{"compound": "Sc₃LuO₆", "space_group": "P1, #1", "method": "DFT (r2SCAN)", "ΔH_f [eV atom⁻¹]": -3.85}
{"compound": "layered lithium chromium oxide", "space_group": "R3̄m, #166", "method": "r2SCAN+U+rVV10", "ΔH_f [eV atom⁻¹]": -2.41}
{"compound": "Au₂Mo₄Ca", "space_group": "Imma, #74", "method": "DFT (r2SCAN)", "ΔH_f [eV atom⁻¹]": -0.23}
{"compound": "SrCo2NbN3", "space_group": "Cmcm", "method": "DFT (r2SCAN)", "ΔH_f [eV atom⁻¹]": -0.55}
{"compound": "chromium phosphide (CrP)", "space_group": "Pnma, #62", "method": "DFT (r2SCAN)", "ΔH_f [eV atom⁻¹]": -0.57, "observed": "formation enthalpy = -124.2 kJ/mol (298.15 K, chemical vapour transport equilibria)"}
{"compound": "TiPt₂Ge", "space_group": "Pnma, #62", "method": "DFT (r2SCAN)", "ΔH_f [eV atom⁻¹]": -0.69}
{"compound": "FeV2O4", "space_group": "I41/amd", "method": "r2SCANh", "ΔH_f [eV atom⁻¹]": -2.49}
{"compound": "LaMnCo8Si4", "space_group": "I4/mcm", "method": "DFT (r2SCAN)", "ΔH_f [eV atom⁻¹]": -0.38}
{"compound": "A15 niobium-tin", "space_group": "Pm3̄n, #223", "method": "DFT (r2SCAN)", "ΔH_f [eV atom⁻¹]": -0.23, "observed": "NbSn0.3333 (alloy, Pm-3n): formation enthalpy = -21.59 kJ/mol, or -0.1678 eV/atom (298 K, Knudsen effusion mass spectrometry at high temperature)"}
{"compound": "SnAg₃LaO₅", "space_group": "I4/mmm, #139", "method": "r2SCAN+rVV10", "ΔH_f [eV atom⁻¹]": -1.44}
{"compound": "V₃MnCa₂O₆", "space_group": "C2/m, #12", "method": "DFT (r2SCAN)", "ΔH_f [eV atom⁻¹]": -2.49}
{"compound": "CoKCsH₃", "space_group": "P1̄, #2", "method": "DFT (r2SCAN)", "ΔH_f [eV atom⁻¹]": -0.19}
{"compound": "Cr₂Mg₂S₅", "space_group": "C2/m, #12", "method": "r2SCAN+rVV10", "ΔH_f [eV atom⁻¹]": -1.33}
{"compound": "La2YCuO5", "space_group": "C2/m", "method": "DFT (r2SCAN)", "ΔH_f [eV atom⁻¹]": -3.12}
{"compound": "CoSbP₂", "space_group": "Immm, #71", "system": "no spin", "method": "DFT (r2SCAN)", "ΔH_f [eV atom⁻¹]": -0.10}
{"compound": "RuNb₂MgSe₆", "space_group": "Pmn2₁, #31", "method": "r2SCAN+rVV10", "ΔH_f [eV atom⁻¹]": -0.93}
{"compound": "CuMn₃Ba₂Ge₄", "space_group": "P4/nmm, #129", "method": "DFT (r2SCAN)", "ΔH_f [eV atom⁻¹]": -0.45}
{"compound": "WNi3P5", "space_group": "P21/m", "method": "r2SCAN+rVV10", "ΔH_f [eV atom⁻¹]": -0.44}
{"compound": "Sc2SnO5", "space_group": "P21/c", "method": "r2SCAN+rVV10", "ΔH_f [eV atom⁻¹]": -3.14}
{"compound": "MgCu₂SiTe₄", "space_group": "Pc, #7", "method": "r2SCAN+rVV10", "ΔH_f [eV atom⁻¹]": -0.30}
{"compound": "brownmillerite-type FeMnCa₂O₅", "method": "r2SCAN+U", "ΔH_f [eV atom⁻¹]": -2.55}
{"compound": "AuCu₂Ge", "space_group": "Cmmm, #65", "method": "DFT (r2SCAN)", "ΔH_f [eV atom⁻¹]": 0.01}
{"compound": "Tc₃MoTaZr₃C₄", "space_group": "P4mm, #99", "method": "DFT (r2SCAN)", "ΔH_f [eV atom⁻¹]": -0.61}
{"compound": "Bi2SiS5", "space_group": "P21/c", "method": "r2SCAN+rVV10", "ΔH_f [eV atom⁻¹]": -0.52}
{"compound": "CoGaTaS5", "space_group": "C2/m", "method": "r2SCAN+rVV10", "ΔH_f [eV atom⁻¹]": -0.76}
{"compound": "OsTiScO₆", "space_group": "P1, #1", "method": "r2SCAN+U", "ΔH_f [eV atom⁻¹]": -2.52}
{"compound": "Mn₂HfH₂", "space_group": "I4̄, #82", "method": "DFT (r2SCAN)", "ΔH_f [eV atom⁻¹]": -0.23}
{"compound": "ordered Sc₀.₂In₀.₈N", "space_group": "P3m1, #156", "method": "DFT (r2SCAN)", "ΔH_f [eV atom⁻¹]": -0.44}
{"compound": "W₂InN₅", "space_group": "P3̄, #147", "method": "DFT (r2SCAN)", "ΔH_f [eV atom⁻¹]": -0.31}
{"compound": "InNiGe", "space_group": "I4₁/acd, #142", "method": "DFT (r2SCAN)", "ΔH_f [eV atom⁻¹]": -0.15}
{"compound": "SrSn2Se5", "space_group": "Pna21", "method": "r2SCAN+rVV10", "ΔH_f [eV atom⁻¹]": -0.90}
{"compound": "HfCo₂ZnO₆", "space_group": "Pna2₁, #33", "system": "no spin", "method": "r2SCAN+U", "ΔH_f [eV atom⁻¹]": -1.98}